GGA-PBEsol run on BaTeF6 [C2] finished: calculated band gap = 4.52 eV
r²SCAN run on SnNi7 [P-6m2], at the lattice parameters of Ni7Ge (remark: doubtful) finished: orbital moment of the most magnetic element = 0.036 μB
GGA-PBEsol run on CrRuSb2 [Pmc21], 90° magnetic spiral finished: density of states within about 0.4 eV of the Fermi level = 0.673 states/eV per atom, largest spin moment on one atom = 2.598 μB
GGA-PBEsol run on iron mononitride [I4/mmm] (remark: doubtful) finished: mean distance to the nearest neighbour = 2.009 Å
GLLB-SC run on Si4H8N2S2 [C2/c], -3% biaxial strain parallel to (100) finished: calculated smallest direct gap = 6.051 eV
r2SCAN-L run on SiC7 [Cm] finished: calculated smallest direct gap = 3.136 eV
HSE run on GaNiPdHf [F-43m] finished: calculated band gap = 0.00 eV
HSE06+BSE run on BaF2 [P63/mmc], at 12 GPa finished: reflectance at 589 nm = 7.559 %, refractive index at 589 nm = 1.758, refractive index at 193 nm = 2.030, extinction coefficient at 193 nm = 0.000; vs observed: BaF2 (phase not stated) at ambient pressure: refractive index 1.475 (at 589 nm, 8-coordinate polymorph)
HSE run on Al3GaP2As2 [Amm2] finished: longest distance from Ga to its first shell of neighbours = 2.446 Å
HSE run on VRh8 [I4/mmm] finished: density of states within about 0.2 eV of the Fermi level = 0.704 states/eV per atom
HSE run on Ir5Ni3 [I-4m2] finished: volume = 12.8 Å³/atom
GGA-PBEsol run on MnLaGe [P4/nmm], -2% uniaxial deformation along [001] finished: net moment = 0.59 μB/atom
GGA-PBEsol run on Al2Si2O7 [P21/m] finished: energy of formation = -2.86 eV/atom; vs observed: Al2Si2O7 (metakaolinite): formation enthalpy -792.7 kcal/mol (298 K)
r²SCAN run on MnCuO2 [P-1], -0.5% uniaxial deformation along [100] finished: largest spin moment on one atom = 3.695 μB, energy relative to the unstrained cell = 0.249 meV/atom, uniaxial stress, positive in tension = -1.091 GPa; vs observed: unstrained MnCuO2 (triclinic, magnetically ordered, P-1): ordered moment 3.05 μB (powder, for Mn, earlier neutron diffraction)
r²SCAN run on Be2KBO3Br2 [R32] finished: volume = 17.9 Å³/atom
GGA-PBEsol run on lithium hydroselenide [Cc] finished: energy of formation = -0.64 eV/atom